DFT results

SiGeBi2Se6 (P31m) by r2SCAN+rVV10 -> hole eff. mass (directional harmonic avg.) 0.533 m_e
tetragonal ordered Mg$_{0.5}$Zn$_{0.5}$O (#141) by DFT (LDA) (remark: doubtful: it includes the strain energy of another functional's geometry) -> formation energy -2.32 eV per atom
rhombohedral ScGaZnO$_{4}$ (#160), +1.5% (0001) biaxial strain by DFT (LDA) -> E$_{strain}$ 4.746 meV/atom, average in-plane stress (σ$_{xx}$ + σ$_{yy}$)/2 (tensile > 0) 4.462 GPa
NiO (R-3m), -0.75% uniaxial strain along [11-20] by rigid-ion Morse (force field) -> atomic volume 9.2 Å3/atom; vs expt.: unstrained NiO (Fm-3m): volume 9.11 Å³/atom (diffraction)
orthorhombic CaHAs (#62) by DFT (LDA) (remark: without LO-TO splitting) -> highest optical phonon frequency at Γ 1955 cm^-1
trigonal CaNa$_{2}$S$_{2}$ (#164) by rev-vdW-DF2 (remark: without LO-TO splitting) -> highest optical phonon frequency at Γ 248 cm^-1
cubic VMnIn$_{2}$ (#216) by HISS -> electronic DOS in a window of about ±0.2 eV centered on the Fermi energy 0.527 states/eV per atom, near-E$_{F}$ spin polarization 9.06 %, largest local magnetic moment (spin contribution) 4.889 μ_B
tetragonal tin carbide (SnC) (#136), uniaxial strain ε = +0.5% along [001] by MACE-MPA-0 (machine-learned potential) -> atomic volume 17.1 Å3/atom
cubic W$_{6}$PtAl (#200) by DFT (r2SCAN) -> computed band gap E$_{g}$ 0.00 eV
tetragonal ordered Ba$_{0.5}$Ca$_{0.5}$Y$_{2}$ (#123) by SCAN+rVV10 -> electronic DOS in a window of about ±0.2 eV centered on the Fermi energy 1.925 states/eV per atom
HfRuSn (F-43m) by PET-OMat-S (machine-learned potential) -> formation energy -0.33 eV per atom
Sn7S5SeTe (R3m) by hybrid DFT (HSE06) -> atomic volume 26.6 Å3/atom
GeSi7 (Cm), -0.8% biaxial strain in the (001) plane by GFN1-xTB (tight binding) (remark: without LO-TO splitting) -> highest optical phonon frequency at Γ 452 cm^-1
trigonal MoSnSSe$_{3}$ (#156), under 1.5 GPa by optB88-vdW -> electronic DOS in a window of about ±0.2 eV centered on the Fermi energy 0.326 states/eV per atom
tetragonal SrCaZr$_{2}$N$_{4}$ (#99) by DFT-PBEsol (remark: doubtful) -> ε$_{∞}$ (isotropic average) 7.151, static refractive index n(0) averaged over directions 2.674
tetragonal KNa$_{4}$CuO$_{2}$Se (#123) by DFT-PBEsol -> formation energy -1.10 eV per atom
trigonal PdAuNiSn$_{2}$ (#156), +1% (10$\bar{1}$0) biaxial strain by DFT (r2SCAN) (remark: without LO-TO splitting) -> highest optical phonon frequency at Γ 207 cm^-1
tetragonal TiNbMoAl (#99) by hybrid DFT (HSE06) -> formation energy -0.34 eV per atom
3R-MoS2 (R3m), +2% uniaxial strain along [1-100], other dimensions held by GFN1-xTB (tight binding) (remark: doubtful: it relaxed to a cell whose proportions differ from the given one's by over 8%; without LO-TO splitting) -> highest optical phonon frequency at Γ 397 cm^-1; vs expt.: unstrained MoS2 (P63/mmc): highest zone-centre phonon 470 cm⁻¹ (300 K, infrared reflectivity)
monoclinic Cs$_{4}$Cd$_{2}$Se$_{3}$S (#8) by hybrid DFT (HSE06) -> density ρ 4.436 g/cc, average nearest-neighbor distance 3.039 Å, a-axis length 16.15 Å, unit-cell parameter b 6.975 Å, unit-cell edge length c 7.650 Å, conventional unit cell angle β 117.0 deg
cubic NbFeCoSi (#216) by optB88-vdW (remark: without LO-TO splitting) -> highest optical phonon frequency at Γ 276 cm^-1
hexagonal KAgF$_{2}$ (#194) by DFT-PBEsol -> computed lowest direct bandgap 1.929 eV
wurtzite gallium arsenide (#186) by DFT (LDA) -> computed band gap E$_{g}$ 0.46 eV; vs expt.: GaAs (phase not stated): band gap 1.4 eV (direct, absorption edge)
rhombohedral Pt$_{2}$Au$_{3}$ (#166), +1% (0001) biaxial strain by hybrid DFT (HSE06) -> electronic DOS in a window of about ±0.2 eV centered on the Fermi energy 0.352 states/eV per atom, E$_{strain}$ 3.210 meV/atom, average in-plane stress (σ$_{xx}$ + σ$_{yy}$)/2 (tensile > 0) 2.997 GPa